Computed values

| Formula | Symmetry | System | observed | Functional | Volume [A^3/atom] |
|---|---|---|---|---|---|
| Y2Al3BN6 | P3m1 | - | - | MACE-MPA-0 (machine-learned potential) | 12.4 |
| rutile germanium dioxide | P4₂/mnm | - | volume 9.23 Å³/atom (diffraction) | PET-MAD-S 1.6 (machine-learned potential) | 9.3 |
| rhombohedral RbLaAsCl | R3m | +0.5% biaxial strain parallel to (0001) | - | PBE+D3(BJ) | 33.6 |
| orthorhombic zinc silicon nitride | - | - | - | MACE-MPA-0+D3(BJ) (machine-learned potential) | 10.4 |
| rhombohedral Ti₂RuFeO₆ | R3 | - | - | DFT (PBE) | 10.5 |
| hexagonal TaSiC₂ | P6₃mc | - | - | PET-OMat-S (machine-learned potential) | 12.4 |
| monoclinic MgZn₂O₃ | C2 | - | - | DFT (PBE) | 12.3 |
| cubic barium | Im-3m | - | volume 62.50 Å³/atom (5 K, diffraction) | DFT (r2SCAN) | 65.0 |
| ZrSnSi2O8 | Pm | - | - | rigid-ion Morse (force field) | 17.1 |
| cubic Li₂AuBi | F-43m | - | volume 18.38 Å³/atom (diffraction) | DFT (PBE) | 19.6 |
| SrSc2TiO6 | P4/mmm | - | - | DFT (PBEsol) | 12.4 |
| rhombohedral LaSbSc₂O₆ | R32 | under 12 GPa | - | PET-MAD-S 1.6 (machine-learned potential) | 12.2 |